DFT results

With HSE12s, we obtain for In4GaP4Bi (Imm2) a volume per atom of 26.6 Å³/atom. With HSE, we obtain for BaNaO₆WY (#216) a volume per atom of 14.2 Å³/atom. With r2SCAN+SOC, we obtain for In₂TaTi₃ (#123) (under 10 GPa pressure) a volume per atom of 17.2 Å³/atom. With GGA-PBEsol, we obtain for Ni₄W (#139) a volume per atom of 11.5 Å³/atom. Experimentally, Ni4W (I4/m) has a volume of 11.67 Å³/atom (diffraction). Calculations on AsBaF (#63) (+2% equibiaxial strain in (001)) with SG4 yield a volume per atom of 23.9 Å³/atom. With vdW-DF2, we obtain for BaBr₄Pb (#2) a volume per atom of 41.4 Å³/atom. Calculations on Sn3Si7 (I-4m2) (-0.5% biaxial strain in the (001) plane) with LDA yield a volume per atom of 23.3 Å³/atom. With PET-MAD-S 1.6 (machine-learned potential), we obtain for Cs2Ba2BiSb (P-4m2) a volume per atom of 53.8 Å³/atom. With r²SCAN, we obtain for IrNb₃Ru₂ (#123) a volume per atom of 15.9 Å³/atom. Calculations on Ba₂Cd₃Ge₄Mg (#21) with r2SCAN+SOC yield a volume per atom of 24.9 Å³/atom. With r²SCAN, we obtain for NbPd₄ (#87) (-0.5% equibiaxial strain in (001)) a volume per atom of 15.2 Å³/atom. With PET-OMAD-S (machine-learned potential), we obtain for Li₃NbO₄ (#139) (under 9 GPa pressure) a volume per atom of 8.2 Å³/atom. Experimentally, Li3NbO4 (C2/m) at ambient pressure has a volume of 9.48 Å³/atom (300 K, diffraction). Calculations on Ag₃Ga (#221) with GGA-PBEsol yield a volume per atom of 16.4 Å³/atom. With HSE06+D3(BJ), we obtain for ZrTiO4Br4 (C2) a volume per atom of 21.4 Å³/atom. With vdW-DF-cx, we obtain for LaSb₂Se₂Y₃ (#6) a volume per atom of 27.4 Å³/atom. With HISS, we obtain for CoNiSc₂Zn₂Zr₂ (#107) a volume per atom of 17.1 Å³/atom.